Computed values

According to PBE0@PBE, trigonal Mg2SSe (P3m1) has a calculated direct band gap of 4.522 eV.

At the HSE06+D3(BJ) level, cubic trisodium bismuthide (Fm-3m) (at p = 2 GPa) shows a calculated electronic band gap of 0.4 eV. In experiments on Na3Bi (P63/mmc), the band gap is 0.36 eV (film, 1 layer, 5 K, scanning tunnelling spectroscopy).

At the PBEsol+U level, spinel calcium chromite (FM spin arrangement) shows a magnetization M of 0.9 μB/atom.

According to GGA-PBEsol, cubic AlMo4Se8 (F-43m) has a ΔHf of -0.7 eV per atom.

At the GGA-PBEsol level, rhombohedral RuScBa2O6 (R-3m) (constrained to the Ba2LaRuO6 lattice) shows a maximum spin magnetic moment on a single atom of 1.872 μ_B. Measurements on unstrained RuScBa2O6 (Fm-3m) find an ordered moment of 2.04 μB (for Ru, 3 K, neutron powder diffraction).

At the LAK level, NaLaRu2O6 (I-42m) shows a magnetization M of 0.4 μB/atom.

According to PET-OMAD-S+D3(BJ) (machine-learned potential), rhombohedral Al3InO6 (R32) (under biaxial strain of -1% in the (0001) plane) has a volume per atom of 9 Å³/atom.

According to HSE, cubic tin(II) oxide (F-43m) has a calculated electronic band gap of 0.0 eV. Experiment gives SnO (P4/nmm) a band gap of 0.7 eV (indirect, approximate).

At the GGA-PBEsol level, CrMoN2 (P63/mmc) (+3.6% biaxial strain in the (0001) plane) shows a volume per atom of 9 Å³/atom.

At the PET-OMAD-S (machine-learned potential) level, monoclinic BST 50/50 (Pm) (+2.25% axial strain in the [010] direction) shows a volume per atom of 12 Å³/atom.

According to rev-vdW-DF2, monoclinic Zr4Si3Ge (P2/m) (constrained to the Ti4Si3Ge lattice) has a near-Fermi-level density of states (DOS, window half-width ≈ 0.2 eV) of 0.309 states/eV per atom.

According to GGA-PBE, orthorhombic Sn2MgO5 (Cmcm) (+1% axial strain in the [010] direction) has an electron effective mass of 0.27 m₀.

According to MACE-MPA-0 (machine-learned potential), rhombohedral ScInO3 (R32) has a second-order elastic constant C44 of 68.09 GPa, a Poisson's ratio νH in the Hill approximation of 0.313, a polycrystalline longitudinal sound velocity of 6.789 km/s, a vt (polycrystal) of 3.544 km/s and a Debye temperature from elastic wave velocities of 506.7 K.

According to HSE06@PBE, willemite-II trisilicon tetranitride (I-43d) has a calculated direct band gap of 5.704 eV. Experimentally, Si3N4 (c (cubic), Fd-3m) has a band gap of 4.8 eV.

According to MACE-MPA-0 (machine-learned potential), indium mononitride ((0001) biaxial strain, ε∥ = +1.5%, ε⊥ = 0) has a lowest zone-centre optic mode frequency (negative when imaginary) of 92.83 cm-1.

According to GGA-PBEsol, tetragonal NbTiCa2O6 (P4/mmm) has a ΔHf of -3.1 eV per atom.